Calculated properties

| Compound | Space group | Case | Functional | Remark | Result | experiment |
|---|---|---|---|---|---|---|
| Ga3AlSb3N | Pmm2 | - | MACE-MPA-0 (machine-learned potential) | - | formation energy -0.11 eV/atom | - |
| YScAg$_{4}$ intermetallic | No. 12 | - | SevenNet-0 (machine-learned potential) | - | formation energy -0.31 eV/atom | - |
| tin monoxide | No. 186 | - | rVV10 | - | calculated smallest direct gap 1.599 eV | SnO (P4/nmm): smallest direct gap = 2.27 eV |
| Cd$_{2}$MnS$_{3}$ (cadmium manganese sulfide) | No. 186 | same cell size and shape as Cd$_{2}$ZnS$_{3}$ | PET-OMat-S (machine-learned potential) | without LO-TO splitting | highest zone-center phonon frequency 319 cm-1 | - |
| L12 HfPt$_{3}$ | No. 221 | (001) in-plane biaxial strain of -0.75% | SG4 | - | lowest optical phonon at the zone centre (negative if imaginary) 119.2 cm⁻¹ | - |
| AlGa$_{2}$InP$_{3}$Sb | No. 6 | - | DFT (r2SCAN) | - | formation energy -0.42 eV/atom | - |
| MgO$_{4}$Te | No. 82 | - | hybrid DFT (HSE06) | - | calculated band gap 5.07 eV | - |
| IrTeI | P3m1 | - | r²SCAN0 | - | calculated smallest direct gap 2.614 eV | - |
| magnesium telluride | No. 166 | [11$\bar{2}$0] axis strained uniaxially by -1% | HSE06+D3 | - | volume 32.8 Å³/atom | unstrained MgTe (P63mc): volume = 32.42 Å³/atom (diffraction) |
| diphosphorus triselenide | No. 11 | - | DFT-PBEsol | - | lowest optical phonon at the zone centre (negative if imaginary) 67.75 cm⁻¹ | - |
| L12 Pd$_{3}$Sn | - | (111) in-plane biaxial strain of +1.5% | DFT-PBEsol | without LO-TO splitting | highest zone-center phonon frequency 202 cm-1 | - |
| Al$_{5}$InP$_{3}$Sb$_{3}$ | No. 156 | - | PET-MAD-S 1.6 (machine-learned potential) | - | bulk modulus 61 GPa | - |
| Ga5P3Sb2 | R3m | -0.8% uniaxial strain along [11-20] | DFT (r2SCAN) | - | lowest optical phonon at the zone centre (negative if imaginary) 38.81 cm⁻¹ | - |
| Al4NPAs2 | Pm | - | MACE-MPA-0 (machine-learned potential) | - | lowest optical phonon at the zone centre (negative if imaginary) 77.27 cm⁻¹ | - |
| AsCdSeY | No. 160 | - | DFT-PBEsol | - | hole mass (harmonic mean over directions) 1.399 m_e; shear modulus (Hill average) 7.84 GPa; Young's modulus (Hill average) 22.31 GPa; elastic constant C11 59.44 GPa; elastic constant C12 39.66 GPa | - |
| moissanite-6H (silicon carbide) | - | (10$\bar{1}$0) in-plane biaxial strain of -1% | PBEsol+D3(BJ) | - | volume 10.0 Å³/atom | unstrained SiC (6-layer polytype, P63mc): volume = 10.36 Å³/atom (diffraction) |
| YLuNi$_{2}$Sb$_{2}$ (yttrium lutetium nickel antimonide) | No. 115 | periodic 2/2 multilayer | DFT-PBEsol | - | calculated band gap 0.24 eV | - |
| Ti$_{2}$Al intermetallic | No. 194 | - | PET-MAD-S 1.6 (machine-learned potential) | - | formation energy -0.36 eV/atom | - |
| Pt$_{2}$S$_{8}$Se$_{2}$Sn$_{3}$ | No. 156 | [11$\bar{2}$0] axis strained uniaxially by -1.5% | rVV10 | without LO-TO splitting | highest zone-center phonon frequency 334 cm-1 | - |
| CsSe$_{2}$TeV | No. 2 | - | DFT (r2SCAN) | - | highest zone-centre vibration of the computed cell 359.2 cm⁻¹ | - |
| Ti$_{6}$In$_{2}$N (titanium indium nitride) | No. 164 | - | HSE12s | - | calculated band gap 0.00 eV | - |
| Li2CdPbBr6 | R3 | - | r²SCAN+D3(BJ) | doubtful: it includes the strain energy of another functional's geometry | formation energy -1.48 eV/atom | - |
| HP-bismuth oxide | No. 159 | (10$\bar{1}$0) in-plane biaxial strain of -1.6% | DFT (r2SCAN) | - | static dielectric constant 43.0 | unstrained Bi2O3 (P21/c): static permittivity = 18.2 (298 K, at 2 MHz) |
| Mg3ZrRh4 | R-3m | - | DFT-PBEsol | - | phonon-limited resistivity at 300 K 7.3 μΩ cm | - |